Task: estimate the hybrid DFT (HSE06) result for Na3NiF6 in P21/c.
Answer: calculated widest gap in the density of states around E<sub>F</sub> 3.265 eV, calculated gap between the highest occupied and lowest unoccupied levels 3.265 eV and maximum spin magnetic moment on a single atom 0.864 μ_B

Task: estimate the hybrid DFT (HSE06) result for Ag incorporated on the Pb sublattice in PbHfO<sub>3</sub> in No. 161 (site fraction 1/6).
Answer: calculated widest gap in the density of states around E<sub>F</sub> 3.022 eV, calculated gap between the highest occupied and lowest unoccupied levels 0.964 eV, net μ<sub>spin</sub> per cell 1 μ_B and maximum spin magnetic moment on a single atom 0.193 μ_B
Experiment gives undoped PbHfO3 (perovskite, Pbam) a band gap of 3.4 eV (optical measurement).

Q: What does hybrid DFT (HSE06) give for Mg7CdGe4O16 in P2/m (far pair)?
A: The calculated widest gap in the density of states around E<sub>F</sub> is 4.075 eV, the calculated gap between the highest occupied and lowest unoccupied levels is 4.075 eV and the E<sub>int</sub> of the pair (< 0 for attraction) is 0.052 eV.

Q: What does hybrid DFT (HSE06) give for a neutral Se-on-Ag antisite (site 1 of 2) in Ag3TaSe2Te2 in Cmm2 (32-atom cell)?
A: The calculated widest gap in the density of states around E<sub>F</sub> is 1.386 eV, the calculated gap between the highest occupied and lowest unoccupied levels is 0.421 eV, the net μ<sub>spin</sub> per cell is 1 μ_B and the maximum spin magnetic moment on a single atom is 0.200 μ_B.

Q: What does HSEsol give for a neutral vacant N site (site 3 of 5) in CsSrN<sub>9</sub> in No. 15 (44-atom supercell)?
A: The calculated widest gap in the density of states around E<sub>F</sub> is 3.151 eV, the calculated gap between the highest occupied and lowest unoccupied levels is 1.880 eV, the net μ<sub>spin</sub> per cell is 1 μ_B and the maximum spin magnetic moment on a single atom is 0.171 μ_B.

Q: What does hybrid DFT (HSE06) give for Sr<sub>4</sub>FeSbO<sub>8</sub> in No. 65 (remark: not the ground state)?
A: The calculated widest gap in the density of states around E<sub>F</sub> is 3.225 eV, the calculated gap between the highest occupied and lowest unoccupied levels is 3.225 eV and the maximum spin magnetic moment on a single atom is 4.157 μ_B.

Q: What does N12-SX give for C incorporated on the P sublattice in a sheet of CaPS<sub>3</sub> (site fraction 1/6) (remark: doubtful: the cell's symmetry or starting geometry may have kept it from a lower structure)?
A: The calculated widest gap in the density of states around E<sub>F</sub> is 2.649 eV, the calculated gap between the highest occupied and lowest unoccupied levels is 0.993 eV and the maximum spin magnetic moment on a single atom is 0.201 μ_B.

Task: estimate the hybrid DFT (HSE06) result for Ga<sub>2</sub>Al<sub>5</sub>P<sub>7</sub> in No. 160.
Answer: calculated widest gap in the density of states around E<sub>F</sub> 2.193 eV and calculated gap between the highest occupied and lowest unoccupied levels 2.193 eV

Task: estimate the HSEsol result for K<sub>2</sub>NaBi in No. 194.
Answer: calculated widest gap in the density of states around E<sub>F</sub> 0.407 eV and calculated gap between the highest occupied and lowest unoccupied levels 0.407 eV

Q: What does DFT-PBEsol give for Ir incorporated on the Hf sublattice in HfS<sub>3</sub> in No. 11 (25% Ir doping)?
A: The calculated widest gap in the density of states around E<sub>F</sub> is 0.644 eV and the calculated gap between the highest occupied and lowest unoccupied levels is 0.100 eV.
Measurements on undoped HfS3 (ZrSe3 type, P21/m) find an optical gap of 2.8 eV (optical absorption).

Task: estimate the hybrid DFT (HSE06) result for a neutral Li-on-Na antisite in NaLiTa2S4 in P-3m1 (72-atom cell).
Answer: calculated widest gap in the density of states around E<sub>F</sub> 1.070 eV and calculated gap between the highest occupied and lowest unoccupied levels 1.070 eV

Task: estimate the DD-RSH-CAM result for Cu incorporated on the Cd sublattice (site 2 of 2) in Mg<sub>3</sub>Cd<sub>2</sub>HgS<sub>6</sub> in No. 8 (site fraction 1/6) (remark: doubtful).
Answer: calculated widest gap in the density of states around E<sub>F</sub> 3.109 eV and calculated gap between the highest occupied and lowest unoccupied levels 3.109 eV

Q: What does TM give for Zn incorporated on the Cd sublattice in Cs<sub>3</sub>CdBr<sub>5</sub> in No. 140 (site fraction 1/4)?
A: The calculated widest gap in the density of states around E<sub>F</sub> is 3.373 eV and the calculated gap between the highest occupied and lowest unoccupied levels is 3.373 eV.

Q: What does HLE17 give for HgSe in No. 62?
A: The calculated widest gap in the density of states around E<sub>F</sub> is 0.715 eV and the calculated gap between the highest occupied and lowest unoccupied levels is 0.715 eV.
Experimentally, HgSe (F-43m) has a band gap of 0.0 eV (zero-gap material).

Task: estimate the hybrid DFT (HSE06) result for a neutral I interstitial in BeCu2I4 in I-42m (35-atom cell).
Answer: calculated widest gap in the density of states around E<sub>F</sub> 2.438 eV, net μ<sub>spin</sub> per cell 1 μ_B and maximum spin magnetic moment on a single atom 0.209 μ_B

Q: What does DFT (r2SCAN) give for Mo incorporated on the La sublattice (site 1 of 2) in cubic La<sub>2</sub>O<sub>3</sub> (site fraction 1/16)?
A: The calculated widest gap in the density of states around E<sub>F</sub> is 2.186 eV and the calculated gap between the highest occupied and lowest unoccupied levels is 1.293 eV.
In the lab, La2O3 (C-form, Ia-3) shows an optical gap of 5.6 eV (film, onset of strong absorption, UV absorption edge).